| formula | symmetry | system | theory | remark | result | experimental value |
|---|---|---|---|---|---|---|
| calcite-type VBO3 | - | - | vdW-DF3-opt2 | - | a-axis lattice constant 4.618 Å; lattice parameter c 14.442 Å | a = 4.573, c = 14.32 Å (diffraction) |
| Hg3AsS4Cl | No. 186 | - | HSE06 hybrid DFT | - | calculated min. direct gap 2.78 eV | - |
| CsGeI3 | No. 160 | structure from r2SCAN with the rVV10 vdW correction | QSGW | - | calculated min. direct gap 1.71 eV | band gap = 1.63 eV |
| Sr2CuO2Br2 | I4/mmm | - | PBE+D3 | - | a-axis lattice constant 3.982 Å; lattice parameter c 17.159 Å | a = 3.991, c = 17.136 Å (diffraction) |
| KF | No. 225 | - | rev-vdW-DF2 | - | K_0 33 GPa | bulk modulus = 30.5 GPa (rocksalt, 293 K) |
| CoPt3 | Pm-3m | - | vdW-DF-cx | - | cell volume per atom 14.2 Å³/atom | volume = 14.06 Å³/atom (diffraction) |
| C15 LuRh2 | No. 227 | - | r2SCAN meta-GGA | - | enthalpy of formation -0.79 eV/atom | - |
| Heusler-type Mn3Si | - | - | optB88-vdW | in its own antiferromagnetic order | magnetic moment per atom 0.00 μ_B/atom | - |